Computed values

LDA run on tetragonal NbZr2Zn3 (P4/mmm, no. 123) finished: density of states within about 0.4 eV of the Fermi level = 0.738 states/eV per atom
HSE06 run on tetragonal HfPt2Si2 (I4/mmm, no. 139) finished: volume = 15.9 Å³ per atom
PBEsol run on tetragonal LaRh2B2N (I4/mmm, no. 139) finished: phonon-limited resistivity at 300 K = 10.2 μΩ cm
Stillinger-Weber (force field) run on Zn5Se4Te (Imm2) finished: volume = 24.0 Å³ per atom
PBEsol run on trigonal VTaP2 (P-3m1, no. 164) finished: volume = 14.2 Å³ per atom
SevenNet-0 (machine-learned potential) run on cubic SrCaAlGa (F-43m, no. 216) finished: lowest optical phonon at the zone centre (negative if imaginary) = -32.54 cm⁻¹
LDA run on hexagonal zinc oxide (P6_3mc, no. 186) (remark: without LO-TO splitting) finished: highest zone-center phonon = 562 cm⁻¹
PBEsol run on orthorhombic calcium pyroniobate (Cmc2_1, no. 36), on the lattice of Sr2Nb2O7 finished: calculated band gap = 2.87 eV; vs measured: unstrained Ca2Nb2O7 (phase not stated): band gap = 4.3 eV (powder)
PBEsol+D3(BJ) run on orthorhombic Cd2AlNO2 (Cmc2_1, no. 36) finished: electron effective mass = 0.24 electron masses
PET-OMAD-S (machine-learned potential) run on A15 Ti3Pt, +2% biaxial strain in the (111) plane, other dimensions held finished: lowest optical phonon at the zone centre (negative if imaginary) = 114.8 cm⁻¹
PBEsol run on monoclinic YSc3Hf4Ag4 (Cm, no. 8) finished: calculated band gap = 0.00 eV
HSE06 run on tetragonal CsSrH2F (P4/mmm, no. 123), at 0.5 GPa finished: calculated band gap = 3.76 eV
PET-OMAD-S+D3(BJ) (machine-learned potential) run on orthorhombic AgCOBr (Pmn2_1, no. 31) finished: lowest optical phonon at the zone centre (negative if imaginary) = 32.92 cm⁻¹
PBEsol run on tetragonal Al2BAs3 (I-4m2, no. 119), +0.75% biaxial strain in the (001) plane finished: lowest optical phonon at the zone centre (negative if imaginary) = 81.41 cm⁻¹, mean lattice thermal conductivity at 300 K = 36.78 W/(m K), lattice thermal conductivity across the c axis at 300 K = 42.21 W/(m K), mean lattice thermal conductivity at 300 K with a single isotope of each element = 37.09 W/(m K)
PET-OMAD-S (machine-learned potential) run on monoclinic ordered Si0.5Ge0.25Sn0.25 (Cm, no. 8) finished: formation energy = 0.22 eV per atom
optPBE-vdW run on CdZnTe2 (P3m1) finished: volume = 33.2 Å³ per atom
r²SCAN+D4 run on delafossite cuprous aluminate (R-3m, no. 166), +0.8% uniaxial strain along [11-20] finished: lowest optical phonon at the zone centre (negative if imaginary) = 157.3 cm⁻¹, mean electronic relative permittivity = 5.253, long-wavelength refractive index (mean over directions) = 2.292; vs measured: unstrained CuAlO2 (R-3m): electronic permittivity = 5.1 (single crystal, in the basal plane, fit to refractive-index dispersion from interference fringes)
LAK run on CoGe2 (Pnnm) (remark: doubtful: it includes the strain energy of another functional's geometry) finished: formation energy = 0.28 eV per atom
PET-MAD-S 1.6 (machine-learned potential) run on rhombohedral lead selenide (R3m, no. 160) (remark: without LO-TO splitting) finished: highest zone-center phonon = 169 cm⁻¹
HSE06 run on orthorhombic Cs2Sn2Cl5I (Amm2, no. 38), -1% biaxial strain in the (001) plane (remark: without LO-TO splitting) finished: highest zone-center phonon = 254 cm⁻¹
PBEsol run on rhombohedral CsZn2BO3Cl2 (R32, no. 155), -1.5% biaxial strain in the (0001) plane, other dimensions held (remark: without LO-TO splitting) finished: highest zone-center phonon = 1274 cm⁻¹
HSE06 run on Ta2MoCN2 (Ama2) finished: volume = 11.2 Å³ per atom
HSE06 run on rhombohedral ordered Ge0.375Si0.625 (R3m, no. 160) finished: lowest optical phonon at the zone centre (negative if imaginary) = 64.87 cm⁻¹
vdW-DF2 run on trigonal lithium iodide (P-3m1, no. 164), +1% uniaxial strain along [1-100] finished: volume = 34.7 Å³ per atom; vs measured: unstrained LiI (Fm-3m): volume = 27.00 Å³/atom (diffraction)